{"compound": "CdP2", "space_group": "Pna21", "system": "Te substituting for P (site 2 of 2), 1 in 16", "method": "r²SCAN", "lattice parameter along the a axis [angstrom]": 10.05, "cell length b [angstrom]": 5.457, "lattice parameter c [angstrom]": 5.297, "avg. dopant–NN distance (2 neighbors) [angstrom]": 2.603, "per-atom volume change ΔV/V_0 [%]": 3.459}
{"compound": "potassium silver vanadium selenide K2AgVSe4", "space_group": "Fddd, #70", "system": "Te_Se center, 1 in 16", "method": "HSE06", "remark": "doubtful: a label or description may not fit the structure that was computed", "lattice parameter along the a axis [angstrom]": 13.64, "cell length b [angstrom]": 6.055, "lattice parameter c [angstrom]": 13.58}
{"compound": "Ti2AlC MAX phase", "space_group": "P63/mmc", "system": "Sb substituting for Ti, 1 in 16", "method": "r²SCAN", "lattice parameter along the a axis [angstrom]": 3.065, "lattice parameter c [angstrom]": 13.77, "avg. dopant–NN distance (3 neighbors) [angstrom]": 2.361, "per-atom volume change ΔV/V_0 [%]": 0.863}
{"compound": "rubidium indium bismuth hydride RbInBiH", "space_group": "R3m, #160", "system": "Sb_Bi center, 1 in 8", "method": "r²SCAN", "lattice parameter along the a axis [angstrom]": 4.700, "lattice parameter c [angstrom]": 20.20, "avg. dopant–NN distance (3 neighbors) [angstrom]": 2.869, "per-atom volume change ΔV/V_0 [%]": -0.649}
{"compound": "Zr4RhGa intermetallic", "space_group": "I422, #97", "method": "r²SCAN", "lattice parameter along the a axis [angstrom]": 6.679, "lattice parameter c [angstrom]": 5.356, "mass density [g cm⁻³]": 7.471, "average nearest-neighbor distance [angstrom]": 2.791, "min. internuclear distance [angstrom]": 2.678}
{"compound": "scandium iron carbide Sc3FeC3", "space_group": "Cmcm, #63", "system": "Os_Fe center, 1 in 4", "method": "r²SCAN", "lattice parameter along the a axis [angstrom]": 8.136, "cell length b [angstrom]": 9.678, "lattice parameter c [angstrom]": 4.697, "avg. dopant–NN distance (3 neighbors) [angstrom]": 1.894, "per-atom volume change ΔV/V_0 [%]": 1.553}
{"compound": "BeAl6P2As5", "space_group": "C2, #5", "system": "close pair", "method": "r²SCAN", "lattice parameter along the a axis [angstrom]": 5.553, "cell length b [angstrom]": 38.70, "lattice parameter c [angstrom]": 5.571, "shortest Be–Be distance [angstrom]": 3.649}
{"compound": "antifluorite K2IrBr6", "method": "r²SCAN", "lattice parameter along the a axis [angstrom]": 10.30, "measured": "a = 10.312 Å (powder XRD)"}
{"compound": "Sc2Rh5B2Si", "space_group": "P4/mbm, #127", "system": "Ga_B center, 1 in 8", "method": "r²SCAN", "lattice parameter along the a axis [angstrom]": 9.130, "lattice parameter c [angstrom]": 3.159, "avg. dopant–NN distance (6 neighbors) [angstrom]": 2.400, "per-atom volume change ΔV/V_0 [%]": 2.272}
{"compound": "chalcopyrite AgGaSe2", "system": "Re_Ag center, 25% Re", "method": "r²SCAN", "lattice parameter along the a axis [angstrom]": 5.975, "lattice parameter c [angstrom]": 11.26, "avg. dopant–NN distance (4 neighbors) [angstrom]": 2.380, "per-atom volume change ΔV/V_0 [%]": 0.970}
{"compound": "Zn2SiO4", "space_group": "I-42d", "system": "In substituting for Si, 1 in 4", "method": "r²SCAN", "lattice parameter along the a axis [angstrom]": 7.057, "lattice parameter c [angstrom]": 6.711, "avg. dopant–NN distance (4 neighbors) [angstrom]": 2.038, "per-atom volume change ΔV/V_0 [%]": 5.038}
{"compound": "TaMn2Si", "space_group": "Fm-3m", "method": "PBEsol", "lattice parameter along the a axis [angstrom]": 5.808, "mass density [g cm⁻³]": 10.81, "average nearest-neighbor distance [angstrom]": 2.515, "min. internuclear distance [angstrom]": 2.515}
{"compound": "Mg2RuPt9 intermetallic", "space_group": "P4/mmm, #123", "system": "Fe_Ru center, 1 in 4", "method": "r²SCAN", "lattice parameter along the a axis [angstrom]": 3.914, "lattice parameter c [angstrom]": 11.80, "avg. dopant–NN distance (12 neighbors) [angstrom]": 2.755}
{"compound": "Yb3Pd4 intermetallic", "space_group": "R-3, #148", "system": "Ta_Yb center, 1 in 12", "method": "r²SCAN", "lattice parameter along the a axis [angstrom]": 12.96, "lattice parameter c [angstrom]": 5.691, "avg. dopant–NN distance (10 neighbors) [angstrom]": 2.821, "per-atom volume change ΔV/V_0 [%]": -1.158}
{"compound": "Si2S3Se", "space_group": "Cm", "system": "O substituting for S (site 1 of 3), 6.67% O", "method": "HSE06+D3", "lattice parameter along the a axis [angstrom]": 11.82, "cell length b [angstrom]": 5.553, "lattice parameter c [angstrom]": 5.623, "avg. dopant–NN distance (2 neighbors) [angstrom]": 1.661, "per-atom volume change ΔV/V_0 [%]": -0.513}
{"compound": "beryllium zinc telluride BeZn3Te4", "space_group": "P-43m, #215", "method": "PBEsol", "lattice parameter along the a axis [angstrom]": 5.955, "mass density [g cm⁻³]": 5.626, "average nearest-neighbor distance [angstrom]": 2.522, "mean nearest-neighbour (NN) distance of tellurium for a coordination number of 4 [angstrom]": 2.580}
{"compound": "ilmenite-type CuVO3", "space_group": "R-3, #148", "system": "Ir_Cu center, 1 in 8", "method": "r²SCAN", "lattice parameter along the a axis [angstrom]": 4.954, "lattice parameter c [angstrom]": 14.00, "avg. dopant–NN distance (6 neighbors) [angstrom]": 2.042, "per-atom volume change ΔV/V_0 [%]": 0.575}
{"compound": "scandium hafnium nitride Sc2Hf3N4", "space_group": "P-3m1, #164", "system": "Bi_Hf center (3-fold site), 1 in 12", "method": "r²SCAN", "lattice parameter along the a axis [angstrom]": 3.201, "lattice parameter c [angstrom]": 13.20, "avg. dopant–NN distance (3 neighbors) [angstrom]": 2.839, "per-atom volume change ΔV/V_0 [%]": 1.861}
{"compound": "Hf3GeO8", "space_group": "P2/m", "system": "Zr substituting for Hf (site 1 of 2), 1 in 6", "method": "HSE06", "lattice parameter along the a axis [angstrom]": 4.723, "cell length b [angstrom]": 3.158, "lattice parameter c [angstrom]": 9.476, "avg. dopant–NN distance (6 neighbors) [angstrom]": 2.087, "per-atom volume change ΔV/V_0 [%]": 0.195}
{"compound": "CoCrAs2", "space_group": "Pmn21", "method": "PBEsol", "lattice parameter along the a axis [angstrom]": 3.465, "cell length b [angstrom]": 5.335, "lattice parameter c [angstrom]": 5.950, "mass density [g cm⁻³]": 7.876, "average nearest-neighbor distance [angstrom]": 2.349, "min. internuclear distance [angstrom]": 2.335}
{"compound": "In5Al3P3As5", "space_group": "Pm, #6", "method": "r²SCAN", "lattice parameter along the a axis [angstrom]": 7.175, "cell length b [angstrom]": 4.136, "lattice parameter c [angstrom]": 13.60}
{"compound": "iron nickel germanide FeNi6Ge", "space_group": "P4/mmm, #123", "method": "r²SCAN", "lattice parameter along the a axis [angstrom]": 3.532, "lattice parameter c [angstrom]": 7.041}
{"compound": "LuBi2O4I", "space_group": "P4/mmm, #123", "system": "Yb_Lu center, 1 in 4", "method": "r²SCAN", "lattice parameter along the a axis [angstrom]": 3.870, "lattice parameter c [angstrom]": 10.07, "avg. dopant–NN distance (8 neighbors) [angstrom]": 2.412, "per-atom volume change ΔV/V_0 [%]": 3.405}
{"compound": "BiSbSe3", "space_group": "Pmn2_1, #31", "method": "r2SCAN+D3(BJ)", "lattice parameter along the a axis [angstrom]": 4.052, "cell length b [angstrom]": 12.06, "lattice parameter c [angstrom]": 11.53, "mass density [g cm⁻³]": 6.694, "average nearest-neighbor distance [angstrom]": 2.700, "mean layer spacing [angstrom]": 6.030}